DFT results

| formula | symmetry | system | theory | remark | result | measured |
|---|---|---|---|---|---|---|
| gold aluminum gallium telluride (Au$_3$Al$_2$GaTe$_6$) | Cm | - | PBE | - | N(E) within ~0.4 eV of E$_F$ 0.264 states/eV per atom | - |
| LuScSi$_2$O$_7$ | C2 | - | PBE | - | transverse elastic wave velocity in the polycrystal 3.765 km s⁻¹; Debye characteristic temperature from elastic data 542.7 K | - |
| indium gallium aluminum phosphide (InGaAlP$_3$) | P3m1 | +2% biaxial strain in the (0001) plane | GFN1-xTB (tight binding) | - | total energy per atom referenced to zero strain 7.432 meV per atom; average of the two in-plane principal stresses (tension taken as positive) 2.549 GPa | - |
| Hf$_4$CN$_3$ | Cmmm | +1.5% uniaxial strain along [010] | PBEsol | - | unit-cell edge length a 6.385 Å; unit cell dimension b 9.174 Å; cell parameter along the c axis 3.187 Å; theoretical density 13.66 g/cm³; mean nearest-neighbor separation 2.253 Å; shortest bond length from N to its first coordination sphere 2.256 Å | - |
| Ca$_3$Cu$_2$O$_4$Cl$_2$ | I4/mmm | -1.2% uniaxial strain along [001] | r2SCAN+D3(BJ)-ATM | - | N(E) within ~0.4 eV of E$_F$ 0.138 states/eV per atom | - |
| O3-NaCrO2 | R-3m | - | r2SCAN | not the ground state | theoretical VBM–CBM gap 2.45 eV | - |
| TaNbW$_2$ intermetallic | C2/m | C2/m order with 67% unlike pairs | PBEsol | - | formation energy -0.06 eV atom⁻¹ | - |
| TaSe2 | P63/mmc | +1.5% biaxial strain in the (0001) plane, other dimensions held | PBE+D3(BJ) | - | frequency of the lowest Γ-point optical mode (negative values denote imaginary frequencies) 17.75 1/cm | - |
| AgInSn2 | P-6m2 | - | MACE-MPA-0 (machine-learned potential) | - | V/N 27.1 Å^3/atom | - |
| scandium aluminum oxide (ScAl$_3$O$_6$) | R3 | +1.2% uniaxial strain along [0001] | rigid-ion Morse (force field) | without LO-TO splitting | highest optical phonon frequency at Γ 868 1/cm | - |
| Hf$_3$N$_2$O$_3$ | Cmcm | at 6 GPa | PBE | - | unit-cell edge length a 4.013 Å; unit cell dimension b 10.42 Å; cell parameter along the c axis 10.44 Å; theoretical density 9.301 g/cm³; mean nearest-neighbor separation 2.072 Å; shortest bond length from Hf to its first coordination sphere 2.049 Å | - |
| SnGeC$_{14}$ | Amm2 | - | GFN1-xTB (tight binding) | without LO-TO splitting | highest optical phonon frequency at Γ 1235 1/cm | - |
| lutetium aluminum oxide (LuAl$_3$O$_6$) | R3 | - | PW91 | - | theoretical VBM–CBM gap 5.19 eV | - |
| AgHgSbS$_3$ | Cc | - | r2SCAN | - | formation energy -0.24 eV atom⁻¹ | - |
| hafnium zirconium oxide (HfZrO$_4$) | P2$_1$/m | +2.25% shear strain between [001] and [010] | WC | - | theoretical VBM–CBM gap 4.10 eV | - |
| Ti | Fm-3m | - | PBE | - | N(E) within ~0.2 eV of E$_F$ 1.718 states/eV per atom; mean Fermi velocity ⟨v$_F$⟩ 3.392 10⁵ m/s; VRH shear modulus G 36.90 GPa; E$_{Hill}$ 99.31 GPa; C11 132.3 GPa; C12 94.82 GPa | Ti (P63/mmc): Young's modulus 106 GPa (99.8-99.9% pure); Ti (α, P63/mmc): shear modulus 45.6 GPa |
| L12 Pt$_3$Sn | - | - | CHGNet 0.3.0 (machine-learned potential) | - | bulk elastic modulus 231 GPa | - |
| Cd$_2$SeTe | P$\bar{4}$m2 | - | HSE06 | - | theoretical VBM–CBM gap 1.23 eV | - |
| WC-type WN | - | -1% biaxial strain in the (11-20) plane | revPBE | - | V/N 10.3 Å^3/atom | unstrained WN (P-6m2): volume 10.23 Å³/atom (diffraction) |
| scandium aluminum nitride (Sc$_2$AlN$_3$) | P4/mmm | - | LDA | - | theoretical VBM–CBM gap 0.00 eV | - |
| indium gallium selenide (In$_3$GaSe$_4$) | - | 2D slab, +2% biaxial strain in its plane | PET-OMat-S (machine-learned potential) | - | total energy per atom referenced to zero strain 5.644 meV per atom; mean in-plane stress (σ$_{xx}$ + σ$_{yy}$)/2 (negative in compression) 1.239 N/m | - |
| titanium nickel silicide (TiNiSi$_4$) | Amm2 | at 4 GPa | PBE | - | d$_{max}$ from Ni to its first coordination shell 2.715 Å; volume strain ε$_V$ -3.257 % | - |
| palladium tin selenide (PdSnSe) | P2$_1$3 | - | PBE | - | V/N 21.6 Å^3/atom | - |
| Pb2SiC | Pmm2 | -2.4% uniaxial strain along [001] | LDA | - | N(E) within ~0.2 eV of E$_F$ 0.347 states/eV per atom; mean Fermi velocity ⟨v$_F$⟩ 8.825 10⁵ m/s | - |
| WMoS$_2$Se$_2$ | P3m1 | +0.5% biaxial strain in the (0001) plane | LDA | - | theoretical smallest direct gap 1.388 eV | WMoS2Se2 (alloy, P63/mmc): optical gap 1.74 eV (nanostructure, UV-Vis absorbance) |
| Se | P3$_1$21 | +4.5% biaxial strain in the (0001) plane, other dimensions held | HSE06@PBE | - | theoretical VBM–CBM gap 1.27 eV | unstrained Se (hexagonal, P3121): band gap 1.74 eV (300 K) |
| RhCu | Pmma | +2.4% uniaxial strain along [010] | PBE | - | d$_{max}$ from Cu to its first coordination shell 2.750 Å | - |
| zinc tin oxide (ZnSnO$_2$) | P4mm | - | PBEsol+D3(BJ) | doubtful: the cell is unstable against strain in DFT | C11 96.87 GPa; C12 92.47 GPa; C13 15.12 GPa; C33 28.76 GPa; C44 -7.58 GPa | - |
| TaNbN2 | Pmm2 | - | LDA | - | N(E) within ~0.2 eV of E$_F$ 0.076 states/eV per atom; VRH shear modulus G 249.7 GPa; E$_{Hill}$ 610.4 GPa; isotropic Poisson ratio (VRH) 0.223; v$_L$ (polycrystal) 7.658 km s⁻¹; transverse elastic wave velocity in the polycrystal 4.574 km s⁻¹ | - |
| hafnium molybdenum nitride (Hf$_4$MoN$_5$) | R$\bar{3}$m | - | PBE | - | N(E) within ~0.2 eV of E$_F$ 0.394 states/eV per atom | - |
| zirconium titanium silicide (ZrTiSi$_2$) | Pmmm | - | LDA | without LO-TO splitting | highest optical phonon frequency at Γ 379 1/cm | - |
| Sn$_2$SSe | R$\bar{3}$m | R-3m order with 12% unlike pairs | PBE | - | formation energy -0.43 eV atom⁻¹ | - |